Computed values

Crystal, Space group, System, Method, Result, measured
cotunnite HfO₂, Pnma, +2% uniaxial deformation along [010], DSH, calculated bandgap 5.77 eV, "HfO2 (phase not stated): band gap 5.6 eV (approximate, gate dielectric)"
MgAgInSe₂S, P1, -, HSE, calculated bandgap 1.19 eV, -
MnFeGe, Pmmn, at 8 GPa, HSE, calculated bandgap 0.00 eV, -
Sc2CuGa2, Amm2, -, MACE-MPA-0 (machine-learned potential), formation energy per atom -0.52 eV atom⁻¹, -
Cu2ZnO3, P-3m1, -, GGA-PBEsol, density of states within about 0.2 eV of the Fermi energy 0.687 states/eV per atom, -
MgCdHg₂S₄, Pmm2, -, r²SCAN, me* 0.13 m_e, -
TaVP₂O₁₀, P4mm, -, HSE, calculated bandgap 2.96 eV, -
TiCrIrZn, F-43m, -1% uniaxial deformation along [001], rSCAN, density of states within about 0.2 eV of the Fermi energy 0.093 states/eV per atom; spin polarisation near the Fermi level 38.91 %; maximum site-projected spin moment 2.946 μ_B, -
TiNi₄Al₅, P4/mmm, -, TM, reflectivity at 589 nm 48.93 %; 589 nm refractive index 2.410; optical extinction coefficient at a wavelength of 589 nm 2.692; 193 nm refractive index 1.636; optical extinction coefficient at a wavelength of 193 nm 2.302, -
Hf₂Nb₂WC₅, R3m, "R3m ordering, 20% unlike pairs", OFR2, density of states within about 0.4 eV of the Fermi energy 0.290 states/eV per atom, -
C₅H₁₀N₂Te₂, C2/c, at p = 2 GPa, HSE06+D3(BJ), me* 1.31 m_e, -
In2Al4As5Bi, P3m1, -0.75% biaxial strain in the (0001) plane, r²SCAN, calculated bandgap 0.21 eV, -
Mn₂Co₃Al, P-3m1, -, SOGGA, magnetic moment 1.33 μB/atom, -
Ca3SiO, Imma, -1% uniaxial strain along [010], HSE, calculated bandgap 0.53 eV, "unstrained Ca3SiO (Imma): band gap 0.87 eV (powder, diffuse reflectance)"
MgAg₂SnS₄, P-42m, -, LDA, harmonic average of the effective mass of holes over crystal directions 0.265 m_e, -
In7Te, Fm-3m, +1.6% uniaxial strain along [111], HSE, calculated bandgap 0.00 eV, -